Formula, Symmetry, System, observed, Method, Result
SrIn₄, "I4/mmm, tetragonal", "wavelength: 300, thickness: 10", -, DFT (PBEsol), "lowest principal plasma energy 2.74 eV; principal plasma energy ratio ħω_p,mid/ħω_p,max 1; reflectivity at 300 nm 71 %; −ε′/ε″ (300 nm) 1.57; CIE L* 85; colour coordinate a* -2"
LuAgZnS₃, "R3m, rhombohedral", -, -, "r2SCAN, of the electrons alone", real part of the refractive index 2.411; birefringence 0.096
KPtSi, "Pnma, orthorhombic", -, -, r2SCAN+rVV10, density 5.25 g/cm3; formation energy with respect to competing phases 119 meV per atom; cohesive energy of the solid 4.38 eV/atom; Fermi-level density of states 0.27 per eV per atom
NdVO4, I41/amd, -, -, r2SCAN meta-GGA, "largest principal value of the r2SCAN BTE lattice thermal conductivity tensor at 300 K 11.07 W/(m·K); phonon mean free path at which the normalized cumulative κL reaches 0.5 (BTE with r2SCAN, T = 300 K) 46.1 nm; isotopically pure average lattice thermal conductivity at 300 K (r2SCAN, BTE) 9.30 W/(m·K); 4-phonon to total scattering rate ratio for heat-carrying modes (phonon BTE, r2SCAN, 300 K) 7 %"
Hg₃AsSe₄Br, "P6₃mc, hexagonal", -, -, HSE06 hybrid DFT, calculated lowest direct bandgap 2.19 eV
Sr₃Cu₂Sc₂O₅S₂, "I4/mmm, tetragonal", -, -, r2SCAN meta-GGA, net spin moment 0.00 μB per atom
BiSb₂O₄I, "P4/mmm, tetragonal", -, -, r2SCAN meta-GGA, atomic volume 18.1 Å³/atom
Si₂H₂BrCl, "Pm, monoclinic", -, -, optB86b-vdW, calculated bandgap energy 2.54 eV
Yb3Rh3Ga8, Immm, -, -, r2SCAN meta-GGA, ΔHf -0.70 eV/atom
RbBa2YS4, R-3m, -, -, r2SCAN meta-GGA, density 3.85 g/cm3; cohesive energy of the solid 4.72 eV/atom
Ag2Nb4O11, Cmm2, -, Ag2Nb4O11 (R3c): band gap 3.1 eV, HSE06 hybrid DFT, calculated bandgap energy 3.16 eV
strontianite (SrCO3), Pnma, -, -, r2SCAN meta-GGA, net spin moment 0.00 μB per atom
wurtz-stannite Li₂CdSiS₄, -, -, -, r2SCAN meta-GGA, "largest squared coupling factor of the longitudinal thickness mode 2.2 %; highest longitudinal piezoelectric charge constant 6.8 pC/N; highest longitudinal piezoelectric stress constant 0.35 C/m2; largest transverse piezoelectric stress coefficient e31,f of a film clamped in plane 0.34 C/m2; largest g33 over all crystal orientations 96.0 mV m/N; highest thin-film figure of merit for energy harvesting (e31,f²/ε) 1.7 GPa"
Rb₄Ta₃SbO₁₂, "Pm, monoclinic", -, -, G0W0 with spin-orbit coupling, calculated bandgap energy 4.11 eV
LaMgAg, "P6̄2m, hexagonal", -, -, linear response in PBEsol, λep 0.62
Pt₆ZnGa₈Ge₃, "P4̄m2, tetragonal", -, -, r2SCAN meta-GGA, width of the energy window where the principal components of Re ε differ in sign 0.00 eV; chroma C* 17; CIE L* 83; colour coordinate a* 5; CIE b* 17; lowest principal plasma energy 5.39 eV